Computed values

formula  symmetry  case  method  remark  result  measured
CaMgSbI  -  2D sheet, two layers, turned 180°, I over I  r²SCAN+D3(BJ)  -  conduction band minimum below the vacuum level 3.56 eV  -
tetragonal TaNb₃Co₂Ni₂  I4mm  1 + 1 superlattice  SevenNet-l3i5 (machine-learned potential)  -  volume 14.2 Å3/atom  -
tetragonal PtNi₄  I4/m  -  TPSS  -  theoretical band gap 0.00 eV  -
monoclinic In₂Te  C2/m  -  r2SCAN  doubtful  theoretical band gap 0.00 eV  -
CuRuAl2  P4/mmm  4 + 4 superlattice  r2SCAN  -  density 6.913 g/cm3; average nearest-neighbor distance 2.550 Å; unit-cell edge length a 3.003 Å; length of lattice vector c 23.29 Å; average distance from Ru to its 8 nearest neighbors 2.572 Å; average distance from Cu to its 8 nearest neighbors 2.578 Å  -
WC-type TaN  -  -  PET-MAD-S 1.6 (machine-learned potential)  -  volume 10.7 Å3/atom  volume 10.78 Å³/atom (diffraction)
ZrNbVMn  Pmma  2 + 2 superlattice  PBEsol  -  volume 15.6 Å3/atom  -
trigonal VW₂Si₃C₆  P3m1  -  SCAN  -  density of electronic states g(E) within roughly 0.4 eV on either side of the Fermi level 0.383 states/eV per atom  -
orthorhombic Lu₂MnNi₂  Immm  -  PET-OMat-S (machine-learned potential)  -  heat of formation -0.36 eV/atom  -
orthorhombic Ti₂Cu₃Ag₃  Pmm2  1 + 1 superlattice  r2SCAN  -  average distance from Ag to its 12 nearest neighbors 2.772 Å  -
SrZrN2  R-3m  -  SCAN+rVV10  doubtful: it includes the strain energy of another functional's geometry  heat of formation -1.66 eV/atom  -
monoclinic Ba₂LiCuAs₂  C2/m  1 + 1 superlattice  r2SCAN  -  heat of formation -0.95 eV/atom  -
orthorhombic TiRhCu₂Ni₂  Imm2  1 + 1 superlattice  HSE06  -  B0 189 GPa  -
tetragonal HgInGaS₄  I4̄  1 + 1 superlattice  PBEsol  -  harmonic mean of the directional hole effective masses 0.360 m_e  -
orthorhombic LaCoInGaBi  Pmmm  1 + 1 superlattice  MVS  -  density of electronic states g(E) within roughly 0.4 eV on either side of the Fermi level 0.610 states/eV per atom  -
trigonal YInN  P3m1  2 + 2 superlattice  LDA  -  density of electronic states g(E) within roughly 0.4 eV on either side of the Fermi level 0.416 states/eV per atom  -